Crystal; Space group; System; Theory; Remark; Calculated minimum vertical band gap [eV]; expt.
MgI2; P3m1; sheet, 2 layers; evGW0@r2SCAN; -; 6.578; -
triclinic NaIBr3; P-1; (100) slab, t_film = 11.1 Å; TM; -; 1.636; -
tetragonal HfO2; -; (101) slab, t_film = 14.6 Å; DFT-HSE06; -; 6.047; bulk HfO2 (monoclinic, P21/c): smallest direct gap = 5.61 eV (powder, 300 K, diffuse reflectance)
trigonal Sn2BaTe3; P-3m1; -; OFR2; -; 0.818; -
GeSb2Se2Te2; R-3m; (10-11) surface, 10.6 Å film; r2SCAN+rVV10; -; 0.203; -
tetragonal Ga2In3Sb5; I-4m2; (100) slab, t_film = 6.7 Å; DFT-r2SCAN; -; 0.364; -
monoclinic CdNaRbO2; C2/c; (001) slab, t_film = 4.8 Å; HSE12s; -; 2.479; -
tetragonal BaLi2SiTe4; I-42m; -; DFT-PBEsol; -; 0.542; -
SrGaSiH; P3m1; (11-20) surface, 8.3 Å film; DFT (LDA); -; 0.666; -
orthorhombic In4TlI5; Immm; -; DFT-r2SCAN; -; 1.582; -
InNbO3; R-3; sheet, 4 layers; HSE12; -; 1.903; -
rhombohedral SnInBr3; R-3; -; DFT-HSE06; -; 2.596; -
GaP; P42/mnm; (001) surface, 3.8 Å film; HSE12; -; 3.339; bulk GaP (zincblende, F-43m): smallest direct gap = 2.78 eV (300 K, at zone centre)
trigonal ScRbGeBr6; P312; (11-20) slab, t_film = 10.5 Å; sX-LDA; -; 3.604; -
tetragonal Sr4Sb2O; I4mm; -; DFT-HSE06; -; 1.730; -
monoclinic TiHf2S4Se2; C2/m; 2D sheet, 1-layer; HSE12s; doubtful: the run may have ended in a false, metastable or unconverged electronic or spin state; 1.195; -
InGaSSe; Pmn21; (100) surface, 9.7 Å film; HISS; -; 2.094; -
tetragonal HgAg2GeSe4; I-42m; -; HISS+SOC; -; 0.739; -
monoclinic Sr5N2S2; C2/m; -; HISS; -; 2.130; -
LiTl2GaF6; P-3m1; -; DFT (LDA); -; 4.704; -
triclinic AlInSe2; P-1; (010) slab, t_film = 15.1 Å; DFT-HSE06; -; 1.882; -
orthorhombic Cu2MgSiS2Se2; Fmm2; (110) slab, t_film = 8.3 Å; BEEF-vdW; -; 0.898; -
Li3YAs2; P-3m1; (11-20) surface, 12.6 Å film; DFT (LDA); -; 1.008; -
CsHg2GaTe4; I222; (001) surface, 4.7 Å film; HSEsol; -; 2.817; -